How well do first-principles methods describe Er3InN (Pm-3m)?

Lattice constant a: calculated: DFT-PBEsol 4.758 Å | measured: 4.737 Å (diffraction); 4.736 Å (experimental value quoted from earlier work)
Volume: calculated: DFT-PBEsol 21.54 Å³/atom; hybrid DFT (HSE06) 21.48 Å³/atom; MACE-MPA-0 (machine-learned potential) 21.74 Å³/atom; DFT-PBE 21.55 Å³/atom; rMS-RPBEl 22.28 Å³/atom; DFT (r2SCAN) 21.18 Å³/atom | measured: 21.25 Å³/atom (diffraction)